Simulation summary

| Formula | Symmetry | observed | Theory | Remark | Result |
|---|---|---|---|---|---|
| AsClF₄ | P1, No. 1 | - | r²SCAN+rVV10 | - | separation ΔE between the top valence band and the next lower band at the hole band edge 0.69 eV; smallest vertical gap to the next band up among states near the conduction band edge 3.68 eV; minimum splitting between the top two valence bands near the VBM 0.52 eV |
| K₃BrCl₂ | I4/mmm, No. 139 | - | DD-r²SCANH with spin-orbit coupling | - | difference between the lowest direct and fundamental band gaps (E_dir − Eg) in DD-r2SCANH 0.00 eV |
| system CH₃Cl | - | - | VASP (PBE-MBD) | - | magnitude of the lattice energy 30.8 kJ/mol; volume occupied by one mole 37.1 cm³/mol; mass density 1.36 g/cm^3 |
| AlErB₄ | Pbam, No. 55 | - | r2SCAN meta-GGA | - | mass density 6.58 g/cm^3; energy above the lowest-energy combination of other phases -11 meV/atom; DOS(EF) 0.12 per eV per atom |
| PtBaP | P2₁/c, No. 14 | - | r2SCAN meta-GGA | - | mass density 7.98 g/cm^3; energy above the lowest-energy combination of other phases 8 meV/atom; cohesive energy of the solid 4.94 eV/atom; DOS(EF) 0.04 per eV per atom |
| ordered Hf₀.₅Zr₀.₅O(0001) slab | P-6, No. 174 | - | r2SCAN meta-GGA | - | surface energy per unit area 2.23 J/m2 |
| Ru3Ge/Ru(0001) at −2% strain, 100 °C | - | - | RPBE energies in a Boltzmann average over cells with 0 to 3 CO | - | degree of surface coverage by CO 0.50 ML |
| InAcO₃ | Pnma, No. 62 | - | r2SCAN meta-GGA | - | formation energy from the elements -2.79 eV/atom |
| Tl₂TeI₆ | P2₁/c, No. 14 | optical gap = 1.47 eV (optical) | HSE06 hybrid DFT | - | calculated band gap 2.06 eV |
| 2H-CdI₂(01-13) slab | P-3m1, No. 164 | - | rev-vdW-DF2 | - | surface energy per unit area 0.17 J/m2 |
| Ba(OH)2 | C2 | - | HSE06 hybrid DFT | - | calculated direct band gap 6.57 eV |
| orthorhombic GeS | Pnma | volume = 20.48 Å³/atom (diffraction) | rev-vdW-DF2 | - | average volume per atom 20.9 Å^3/atom |
| MgIn2Se4 | R3m | - | HSE06+D3 | - | calculated direct band gap 1.11 eV; mass density 5.20 g/cm^3; energy above the lowest-energy combination of other phases 88 meV/atom |
| Tl in the Ag matrix at 265 °C | - | - | Our DFT code (LDA) | - | solute relaxation volume 7.00 Å^3; attempt frequency 1.51 THz; activation energy Ea of the impurity diffusion coefficient 1.75 eV; log₁₀ D_solute (cm²/s) -18.39 |
| MoLuO₄Cl | P-1, No. 2 | - | r2SCAN meta-GGA | - | r2SCAN-calculated ε_inf 3.61 |
| AlAuO₂ | R-3m, No. 166 | - | r2SCAN meta-GGA | - | shear modulus 78 GPa; E 205 GPa |
| cadmium-doped InAs containing 47 mol% GaAs, with a dopant concentration of 10^18.45 cm⁻³, after growth in 10^−1 bar of hydrogen at 600 °C and anion share 0.2 followed by annealing at 400 °C | - | - | VASP (PBEsol) | an upper limit | log10 of the compensating charge density in e/cm³ 12 |
| Th2CN | I41/amd | - | r2SCAN meta-GGA | - | magnetization M 0.00 μB per atom |
| Ge: germanium with 2 C added and 3 Ge removed, structure c4e0d2 | - | - | Our DFT code (PBEsol) | - | ΔE vs. initial structure 0.00 eV |
| NbN/AlN (6 ML)/GaN at −0.45% strain with In in channel plane 4 | - | - | DFT (PBEsol) | planes in order from the GaN | mean barrier height ⟨ΦB⟩ 1.65 eV; lowest buckling distance among the nitride planes 0.57 Å; depth of the 2DEG in the channel 7.77 Å |
| AlIn₃Sb₄ under +0.8% strain | - | - | VASP (HSE06, coarse mesh) | - | base-10 logarithm of the direct electron Auger coefficient -29.03 cm⁶/s; direct hole Auger coefficient Cp (log10) -29.44 cm⁶/s; min(ΔEΓX, ΔEΓL) 0.400 eV |
| HgIn2Se4 | I-4 | band gap = 1.45 eV | HSE06+D3 | - | calculated band gap 1.47 eV |
| Cs3Mg(PH2)2(PO4) | P-1 | - | r2SCAN meta-GGA | - | mass density 2.86 g/cm^3; energy above the lowest-energy combination of other phases 13 meV/atom; cohesive energy of the solid 3.77 eV/atom |
| NV⁻ in 3C-SiC with back C at (+0.2, −1.8, 0)% strain | - | - | VASP (PBE) | - | fine-structure parameter D 2090 MHz; rhombic zero-field splitting parameter E 374 MHz; isotropic part of the ¹³C hyperfine tensor at C1 43.3 MHz; ¹³C dipolar hyperfine coupling b at C1 28.6 MHz |